Q: What does PBEsol give for a (010) slab of GeSiN2O (Cc) (8.5 Å thick film)?
A: The calculated band gap is 2.4 eV.

Task: estimate the PBEsol result for the (001) surface of CrFe2 (Fmmm) (11.8 Å film) (remark: not the ground state).
Answer: calculated band gap 0.0 eV

In experiments on bulk NbN (Fm-3m), the band gap is 0 eV (a metal, no gap).
Task: estimate the r²SCAN result for a (11-20) slab of WC-type niobium nitride (8.9 Å thick film).
Answer: calculated band gap 0.0 eV

Q: What does HSE06 give for a two-dimensional (2D) nanosheet of Ga2In2TeSe3?
A: The calculated band gap is 2.3 eV.